First-principles data

## K2Na3P3Si(001) in Pnma, No. 62, outermost layer Na, subsurface P, from the bulk band edges
HSE06 results
E_vac − E_VBM: 3.55 eV

## 3R β-CuSCN in R3m, (11-20) surface, ending in CuSCN over CuSCN, from the bulk band edges
HSE06 results
E_vac − E_VBM: 5.53 eV
lab value: CuSCN (3-layer polytype, R3m): ionisation energy 5.72 eV (film, nanostructure, synchrotron photoemission)

## BiCuMgS3(001) in P2_1/m, No. 11, outermost layer S, subsurface S and Mg, from the bulk band edges
HSE06 results
E_vac − E_VBM: 5.71 eV

## HfNi4Sb4Ti2(101) in I-42m, No. 121, outermost layer half a layer of Sb, subsurface Ni, from the bulk band edges
r2SCAN results
E_vac − E_VBM: 4.77 eV

## Lu2O4(11-1) in C2/m, No. 12, outermost layer O, subsurface O and Lu, from the bulk band edges
r2SCAN results
E_vac − E_VBM: 5.89 eV

## CaO12Pd3Ti4(310) in Im-3, No. 204, outermost layer O, subsurface 2 Ti (out of Pd2Ti2) and O, from the bulk band edges
r2SCAN results
E_vac − E_VBM: 5.30 eV

## Cd2GeP4 in Pnma, (100) surface, ending in Cd2GeP2 over 2 P, from the bulk band edges
HSE06 results
E_vac − E_VBM: 5.25 eV

## CuZn(OH)3Cl in P21/m, (10-1) surface, ending in Zn over Cl, from the bulk band edges
HSE06 results
E_vac − E_VBM: 7.48 eV

## Cu2H2KO10S2(20-1) in C2/m, No. 12, outermost layer O, subsurface SO and H, from the bulk band edges
r2SCAN results
E_vac − E_VBM: 8.33 eV

## CsTl(011) in Fddd, No. 70, outermost layer Cs, subsurface Cs and Cs, from the bulk band edges
r2SCAN results
E_vac − E_VBM: 1.82 eV

## huntite-type YGa3(BO3)4 in R32, (10-11) surface, ending in O over O and B, from the bulk band edges
r2SCAN results
E_vac − E_VBM: 7.64 eV

## BaGa2O4(130) in Cmc2_1, No. 36, outermost layer O (out of GaO), subsurface Ga (out of GaO) and Ba, from the bulk band edges
r2SCAN results
E_vac − E_VBM: 6.30 eV

## BiS6Sc3(10-1) in P2_1/m, No. 11, outermost layer S, subsurface Sc, from the bulk band edges
HSE06 results
E_vac − E_VBM: 6.31 eV

## Ag3TaTe4 in P-43m, (100) surface, ending in half a plane of Ag over 2 Te, from the bulk band edges
r²SCAN+rVV10 results
E_vac − E_VBM: 4.47 eV

## orthorhombic CKN(100) in Pmmn, No. 59, outermost layer CKN, subsurface CKN, from the bulk band edges
r2SCAN results
E_vac − E_VBM: 6.38 eV

## BiTiTaO6 in P-31c, (10-12) surface, ending in 2 O over 2 O and TiTa, from the bulk band edges
HSE06 results
E_vac − E_VBM: 6.67 eV